First-principles data

crystal  space group  system  method  volume [Å³/atom]  experiment
BaCu  R3̄m  -  SevenNet-l3i5 (machine-learned potential)  36.1  -
Cs2PtF4Cl2  I4/mmm  -1% uniaxial strain along [001]  WC  20.9  -
Fe₃PtPd₂  Cmmm  -  MACE-MPA-0 (machine-learned potential)  14.1  -
AgBO₂  C2/c  -  r2SCAN+rVV10  12.0  -
Hf3Rh6Zn2Ga  Immm  -  PET-MAD-S 1.6 (machine-learned potential)  15.1  -
CsCdTlF₄  I4mm  -  GGA-PBEsol  19.9  -
Hg₂CdSTe₂  Cm  -  GGA-PBEsol  31.0  -
B4NP2As  R3m  -  r²SCAN  10.8  -
ordered BaMg₀.₅Cd₀.₅ZnSe₃  C2/m  +1.6% biaxial strain in the (010) plane  PET-MAD-S 1.6 (machine-learned potential)  26.3  -
TlIn₃Br₄  Cmmm  -  r²SCAN  36.6  -
Ti₆SeO₅  P6̄2m  -1% biaxial strain in the (10-10) plane  r²SCAN  10.7  -
AuLi3  Pm-3m  -  MS-B86bl  15.7  AuLi3 (Fm-3m): volume 15.64 Å³/atom (diffraction)
WRu₃Si₂  P4/mmm  -  HISS  12.7  -
Sr3Zn3BiAs2H3  R3  at 5 GPa  HSE  18.3  -
Sr2NiCuAs2  P-6m2  -  HSE  22.0  -
ordered Cd₀.₅Hg₀.₂₅Zn₀.₂₅Te  P3m1  -  Stillinger-Weber (force field)  32.4  -
ordered ZnGe₀.₅Si₀.₅As₂  I4̄2m  -  HSE  22.2  -
ScTiV2P2  I4mm  -  GGA-PBEsol  14.1  -
Zn2SnPbSb4  I-4  -  r2SCAN+rVV10  31.7  -
fluorite-type CoSi₂  Fm3̄m  -1% biaxial strain in the (001) plane  OFR2  12.4  unstrained CoSi2 (Fm-3m): volume 12.87 Å³/atom (diffraction)
Mn₃Co₄Zn  R3̄m  -  r²SCAN  11.7  -
TiRh  P2/m  -  HSE  14.6  TiRh (P4/mmm): volume 14.95 Å³/atom (diffraction)
AuPS₂  Cm  +1.6% uniaxial strain along [001]  DFT-LDA  19.9  -
SrMnCoAs₂  F222  -  SevenNet-0 (machine-learned potential)  19.0  -